DFT results

GeSbBr$_{8}$ (P-1) by r2SCAN+rVV10 → formation energy -0.59 eV/atom
HfSbSiSe$_{6}$ (P-31m) by r2SCAN+rVV10 → formation energy -0.63 eV/atom
BeAl2Ge2As4 (P-421m) by r2SCAN+rVV10 → net magnetic moment 0.00 μB/atom
2H-barium manganite (P6$_{3}$/mmc) by r²SCAN → largest atomic moment 2.39 μB, magnetisation 0.00 T, lead of parallel spins over the best other order -159.8 meV per magnetic atom; vs expt.: ordered moment 1.31 μB (for Mn, 1.7 K, neutron powder diffraction)
W$_{2}$Au$_{3}$P$_{6}$ (Pmn2$_{1}$), spin polarization neglected by r2SCAN+rVV10 → volume 16.1 Å³/atom
Nb$_{3}$Pd (310) (Pm-3n) by r²SCAN → surface energy 2.54 J/m2
GeBPO$_{5}$ (P2$_{1}$/c) by r2SCAN+rVV10 → formation energy -2.18 eV/atom
CuAl$_{2}$SiTe$_{6}$ (P2$_{1}$) by r2SCAN+rVV10 → theoretical least direct gap 0.45 eV
MgSb$_{2}$SiTe$_{6}$ (R-3m) by r2SCAN+rVV10 → net magnetic moment 0.00 μB/atom
Si$_{2}$S$_{5}$ (I4$_{1}$/acd) by r2SCAN+rVV10 → volume 25.9 Å³/atom
chromium sulfide chloride (I4$_{1}$/a) by HSE06 → theoretical least direct gap 1.86 eV
SrFe$_{2}$S$_{4}$ (310) (I422) by r²SCAN (remark: may be polar) → surface energy 0.49 J/m2